zinc sulfide (ZnS) (space group P6_3mc, hexagonal) | r2SCAN | static dielectric constant 8.5; vs observed: ZnS (F-43m): static permittivity = 8.9 (300 K, oscillator fit to infrared reflectivity)
SrCaNCl (space group P-3m1, trigonal) | SG4 | elastic constant C13 27.00 GPa | elastic constant C33 107.7 GPa | elastic constant C44 28.09 GPa | Poisson's ratio (Hill average) 0.249 | longitudinal speed of sound in a polycrystal 5.336 km/s | transverse speed of sound in a polycrystal 3.084 km/s
SrIrGe2 (space group R-3m), +0.75% biaxial strain in the (0001) plane | PET-OMAD-S (machine-learned potential) (remark: without LO-TO splitting) | highest zone-center phonon 191 cm⁻¹
InAlPAs (space group Pmm2, orthorhombic), (001) in-plane biaxial strain of +3% | M06-SX | computed band gap 1.87 eV
vanadium ditelluride (VTe2) (space group P6_3mc, hexagonal) | HSE06+D3(BJ) | density of states within about 0.2 eV of the Fermi level 0.386 states/eV per atom | spin polarisation near the Fermi level 42.76 % | largest spin moment on one atom 1.866 μB
K2PtCl4 (space group P4/mmm) | HSE06@PBE | computed band gap 3.21 eV
SnSi4C2Ge3 (space group Imm2) | HSE06 | density of states within about 0.2 eV of the Fermi level 0.094 states/eV per atom
BaMgTe2 (space group Cm, monoclinic) | HSE06 | computed band gap 2.12 eV
InAl6N7 (space group R3m, rhombohedral) | PET-OMat-S+D3(BJ) (machine-learned potential) | bulk modulus 185 GPa
ordered ZrIn0.5Al0.5 (space group P4/mmm, tetragonal), (100) in-plane biaxial strain of +1% | PET-MAD-S 1.6 (machine-learned potential) | volume 20.8 Å³ per atom
ZrWV4 (space group F-43m, cubic) | r2SCAN (remark: without LO-TO splitting) | highest zone-center phonon 337 cm⁻¹
GaAl2As3 (space group I-4m2, tetragonal) | PET-MAD-S 1.6 (machine-learned potential) | volume 22.9 Å³ per atom